Simulation summary

Calculations on In2AlSb3 (P3m1) (+1% uniaxial strain along [11-20]) with GW (G0W0@PBE) (remark: doubtful: the step to a band edge, which was taken from another method's bands, may not hold here) yield a theoretical direct band gap of 0.949 eV.

Calculations on Ge₄SSe₂Te (Pm) (+2.25% biaxial strain in the (001) plane, other dimensions held) with DFT-LDA yield a theoretical direct band gap of 0.802 eV.

With GLLB-SC, we obtain for TiZrHfSiO₈ (P2) (+2% biaxial strain in the (100) plane, other dimensions held) a theoretical direct band gap of 4.782 eV.

With GW (G0W0@PBE), we obtain for H₂CdO₂ (Cm) (+2% uniaxial strain along [100]) a theoretical direct band gap of 3.351 eV.

Calculations on Zn3SSe2 (I-4m2) (-3% uniaxial strain along [001], other dimensions held) with PBE0@PBE yield a theoretical direct band gap of 3.444 eV.

Calculations on a free-standing 2D crystal of indium monoselenide with GGA-PBE yield a theoretical direct band gap of 1.522 eV.

Calculations on a free-standing 2D crystal of Ge₂SSe with GGA-PBEsol yield a theoretical direct band gap of 1.050 eV.

Calculations on ZnCdSe₂ (Cm) (-0.8% biaxial strain in the (001) plane) with HSE06@PBE yield a theoretical direct band gap of 1.791 eV. Experiment gives unstrained ZnCdSe2 (alloy, F-43m) a band gap of 2.1 eV (experimental value quoted from Adachi's 2009 compilation).